DFT results

When CuCa2O3 (space group No. 71) is calculated with BLYP, Reuss's bound, as under hydrostatic pressure, the bulk modulus is 101 GPa. When AlTi2N (space group No. 194) is calculated with PET-OMat, Reuss's bound at 300 K, on a structure that the potential relaxed and DFT didn't, the bulk modulus is 136 GPa. Experimentally, it has a bulk modulus of 169 GPa (powder, synchrotron X-ray diffraction in a diamond anvil cell to about 50 GPa). When Ca2N (space group No. 166) is calculated with rev-vdW-DF2, Reuss's bound, as under hydrostatic pressure, the bulk modulus is 34 GPa. Measurements on it find a bulk modulus of 45 GPa (synchrotron powder XRD in a diamond-anvil cell at room temperature). When Pt (space group No. 225) is calculated with rev-vdW-DF2, the bulk modulus is 263 GPa. In the lab, Pt (Fm-3m) shows a bulk modulus of 278 GPa. When PrRu4P12 (space group Im-3) is calculated with LDA, the bulk modulus is 186 GPa. As measured, it has a bulk modulus of 207 GPa (filled skutterudite). We ran B3LYP on face-centered cubic Sr and found that its bulk modulus is 10 GPa. Experimentally, Sr (Fm-3m) has a bulk modulus of 12 GPa (fcc). We ran r2SCAN+rVV10 on monticellite (CaMgSiO4) (space group Pnma) and found that its bulk modulus is 114 GPa. In experiments on it, the bulk modulus is 113 GPa (olivine, single crystal, 300 K, isothermal, K' fixed at 4, natural sample with minor Fe, high-pressure X-ray diffraction). When B20 CoSi (space group No. 198) is calculated with vdW-DF-cx, the bulk modulus is 234 GPa. When it is measured, the bulk modulus is 207 GPa. We ran MS2, Reuss's bound, as under hydrostatic pressure on CuSe3Br (space group No. 53) and found that its bulk modulus is 14 GPa. When calcite CaCO3 (space group R-3c) is calculated with vdW-DF3-opt2, the bulk modulus is 83 GPa. Measurements on it find a bulk modulus of 73.3 GPa (calcite, 298 K, adiabatic, isotropic average). When α-CsCl is calculated with RPBE, the bulk modulus is 10 GPa. When it is measured, the bulk modulus is 18.22 GPa (CsCl type, single crystal, 286 K, adiabatic, ultrasonic pulse). When Cu2Y (space group No. 74) is calculated with revPBE+D3, the bulk modulus is 96 GPa. We ran PBE0 on inverse spinel In2MgS4 (space group No. 74) and found that its bulk modulus is 76 GPa. We ran rev-vdW-DF2, Reuss's bound, as under hydrostatic pressure on monoclinic ZrO2 and found that its bulk modulus is 151 GPa. In the lab, it shows a bulk modulus of 187 GPa (single crystal, average of single-crystal elastic constants from Brillouin scattering). We ran LAK on B1 PbS and found that its bulk modulus is 53 GPa. As measured, it has a bulk modulus of 58.6 GPa (galena, 298 K, adiabatic, from single-crystal constants). We ran r2SCAN on cubic Laves phase LaAl2 (space group Fd-3m) and found that its bulk modulus is 70 GPa. Experimentally, it has a bulk modulus of 69 GPa. When beta-brass (ZnCu) (space group No. 221) is calculated with r2SCAN, the bulk modulus is 136 GPa. Experimentally, it has a bulk modulus of 116.2 GPa (from measured elastic constants). We ran optB88-vdW on AlGdO3 perovskite (space group No. 62) and found that its bulk modulus is 192 GPa. In experiments on AlGdO3 (Pnma), the bulk modulus is 191 GPa (orthorhombic perovskite, single crystal, single-crystal XRD). When Mn3O4 (space group I41/amd) is calculated with PBE+U, under hydrostatic pressure, the bulk modulus is 115 GPa. Experiment gives it a bulk modulus of 137 GPa (hausmannite, powder, isothermal, pressure derivative assumed 4, static compression). We ran LDA, Reuss's bound, as under hydrostatic pressure on KCN (space group Pmmn) and found that its bulk modulus is 21 GPa. Experiment gives KCN (NaCl type, Fm-3m) a bulk modulus of 14.3 GPa. When 2H-MoSe2 (space group No. 194) is calculated with PBE, Reuss's bound, as under hydrostatic pressure, the bulk modulus is 2 GPa. In the lab, it shows a bulk modulus of 45.7 GPa (2H, high-pressure X-ray diffraction). When TbPO4 (space group I41/amd) is calculated with revPBE+D3, the bulk modulus is 144 GPa. We ran rVV10, under hydrostatic pressure on FeOCl (space group No. 59) and found that its bulk modulus is 34 GPa. When it is measured, the bulk modulus is 45 GPa (FeOCl type, 6 K, XRD equation of state). We ran PBE+D3 on α-AlO2H and found that its bulk modulus is 154 GPa. Measurements on AlO2H (Pnma) find a bulk modulus of 145.3 GPa (ultrasonics by Haussühl).